NiAs-type niobium(II) sulfide, uniaxially strained by -1% along [1-100]
functional: LDA
lowest optical phonon frequency at Γ (imaginary shown as negative): 156.0 cm-1

monoclinic SrCaNBr in P2/m, #10
functional: rev-vdW-DF2
remark: doubtful
hole effective mass (harmonic mean over directions): 2.143 m_e

ScGaAl2N4 in P3m1, at 6 GPa
functional: TASK
computed lowest direct band-gap energy E<sub>dir</sub>: 4.149 eV

tetragonal AgCuMgSnTe<sub>4</sub> in I-4, #82, uniaxially strained by +1% along [001]
functional: GW (G0W0@HSE06)
computed band gap: 0.88 eV

chalcopyrite AgAlS2 in I-42d, -1% uniaxial strain along [001]
functional: HSE
computed band gap: 3.18 eV
experiment: unstrained AgAlS2 (chalcopyrite, I-42d): band gap 3.13 eV

orthorhombic Ca<sub>2</sub>ThS<sub>4</sub> in Cmmm, #65, uniaxially strained by -4.5% along [001]
functional: LDA
volume: 25.2 Å³/atom

cubic BeZn<sub>3</sub>Te<sub>4</sub> in P-43m, #215
functional: r2SCAN+D3(BJ)-ATM
mean high-frequency relative permittivity: 7.577
n<sub>avg</sub> (long-wavelength limit, mean over directions): 2.753
signed birefringence (n<sub>ε</sub> − n<sub>ω</sub>): 0.000

calcium ferrite-type strontium indium oxide, biaxial ε<sub>∥</sub> = -3%, (010) plane
functional: HSE
computed band gap: 3.61 eV
experiment: unstrained SrIn2O4 (tunnel structure, Pnma): band gap 3.6 eV

CuPS3 in P42/mnm, at 8 GPa
functional: r²SCAN
remark: doubtful: two programs disagree under PBEsol
c-axis length: 14.89 Å
experiment: CuPS3 (P42/mnm) at ambient pressure: a = 5.256, c = 15.066 Å (X-ray diffraction)

monoclinic Cs<sub>2</sub>TlGaSe<sub>6</sub> in Cm, #8
functional: optB88-vdW
remark: doubtful: it includes the strain energy of another functional's geometry
E<sub>form</sub>: -0.53 eV per atom

orthorhombic ZrTi<sub>2</sub>O in Cmmm, #65
functional: OFR2
volume: 14.6 Å³/atom

theta-aluminum(III) oxide, uniaxially strained by +2.4% along [100]
functional: HSE06+BSE
index of refraction at 589 nm (excitons included): 1.792
experiment: unstrained Al2O3 (corundum): refractive index 1.768 (white sapphire)

cubic IrPtCuAl in F-43m, #216
functional: GGA-PBEsol
incompressibility: 237 GPa

rhombohedral Pb<sub>2</sub>CdSnS<sub>4</sub> in R3m, #160
functional: PET-OMat-S (machine-learned potential)
remark: without LO-TO splitting
maximum zone-center phonon frequency (no LO-TO splitting): 233 cm-1

orthorhombic ZrV<sub>3</sub>B<sub>4</sub> in Pmm2, #25
functional: GGA-PBEsol
volume: 10.0 Å³/atom

monoclinic gallium monoselenide (GaSe) in Cm, #8
functional: optB88-vdW
volume: 25.4 Å³/atom
experiment: GaSe (P63/mmc): volume 24.24 Å³/atom (diffraction)